Calculated properties

## rock-salt VC in Fm-3m
DFT (LDA) results
remark: without LO-TO splitting
top zone-centre optical mode: 586 1/cm

## YScInN$_{3}$ in P3m1, No. 156
PBE0 results
calculated smallest direct gap: 3.927 eV

## WReO6 in P4/mmm, at 10 GPa
DFT-PBE results
D(E) averaged from about 0.2 eV below to about 0.2 eV above E$_{F}$: 0.160 states/eV per atom

## MgIn$_{3}$ in Pm$\bar{3}$m, No. 221
PET-OMAD-S (machine-learned potential) results
lowest Γ-point phonon frequency excluding acoustic modes (imaginary reported as negative): 63.54 1/cm

## TiWCo$_{4}$ in F$\bar{4}$3m, No. 216
EAM (force field) results
Hill shear modulus: 75.80 GPa
E$_{Hill}$: 201.2 GPa
C11: 273.2 GPa
C12: 154.1 GPa
C44: 89.05 GPa

## WSe$_{3}$ in P$\bar{4}$2$_{1}$m, No. 113
PBE+D3(BJ) results
remark: without LO-TO splitting
top zone-centre optical mode: 298 1/cm

## Eu$_{2}$Co$_{12}$Si$_{7}$ in P$\bar{6}$, No. 174
PBE+U results
cell length a: 9.189 Å
unit cell dimension c: 3.698 Å

## Hf$_{2}$VSe$_{6}$, 2D sheet
DFT-PBE results
WF: 5.50 eV

## Hf3Zr3Ti2O16 in C2, +0.5% biaxial strain in the (010) plane
DFT-PBE results
cell volume per atom: 11.3 Å^3/atom

## Co2Cu in I4/mcm, at 12 GPa
DFT (LDA) results
magnetic moment: 1.06 μ_B/atom

## RuIrSi$_{4}$ in P4/mmm, No. 123
DFT-PBE results
density ρ: 7.286 g/cc
mean NN distance: 2.463 Å
cell length a: 3.927 Å
unit cell dimension c: 5.995 Å
mean bond length between the Ir site and its 8 nearest neighbours: 2.481 Å

## CoNiSi4 in R-3m, +2% uniaxial strain along [11-20]
DFT (LDA) results
calculated band gap E$_{g}$: 0.00 eV

## Re$_{4}$S$_{5}$Se$_{3}$ in P3m1, No. 156
optB88-vdW results
D(E) averaged from about 0.4 eV below to about 0.4 eV above E$_{F}$: 0.728 states/eV per atom

## ScAlO3 in C2/m, +0.8% biaxial strain in the (001) plane
rigid-ion Morse (force field) results
cell volume per atom: 11.0 Å^3/atom
experiment: unstrained ScAlO3 (Pnma): volume 9.30 Å³/atom (293 K, diffraction)

## CdSnO3 in R32, +3% biaxial strain in the (11-20) plane, other dimensions held
MACE-MPA-0+D3(BJ) (machine-learned potential) results
strain energy: 21.14 meV atom⁻¹
average in-plane stress (tensile positive): 8.057 GPa

## Nb$_{4}$AsP$_{3}$ in P1, No. 1
DFT-PBE results
cell volume per atom: 16.4 Å^3/atom

## Pt2Pd2GeV in Pmmm
DFT (LDA) results
D(E) averaged from about 0.2 eV below to about 0.2 eV above E$_{F}$: 0.777 states/eV per atom

## ZrGeO$_{4}$ in I$\bar{4}$m2, No. 119
SevenNet-0 (machine-learned potential) results
ΔE$_{f}$: -2.39 eV per atom

## PdCu3InBi in P-6m2
DFT (LDA) results
D(E) averaged from about 0.2 eV below to about 0.2 eV above E$_{F}$: 0.320 states/eV per atom

## 1T-HfSe$_{2}$
rev-vdW-DF2 results
remark: without LO-TO splitting
top zone-centre optical mode: 213 1/cm

## Cd3SSe2 in I-4m2
DFT-PBE results
remark: without LO-TO splitting
top zone-centre optical mode: 245 1/cm

## M'-type YTaO$_{4}$, +1% uniaxial strain along [010]
HSE06@PBE results
calculated band gap E$_{g}$: 5.97 eV
experiment: unstrained YTaO4 (P2/c): band gap 5.1 eV (powder, absorption edge and luminescence excitation)

## rock-salt PbSe in Fm-3m, -2% biaxial strain in the (001) plane
DFT-PBEsol results
lowest Γ-point phonon frequency excluding acoustic modes (imaginary reported as negative): 47.35 1/cm

## CrMoN2 in P-3m1, -1% biaxial strain in the (0001) plane
MACE-MPA-0 (machine-learned potential) results
cell volume per atom: 9.1 Å^3/atom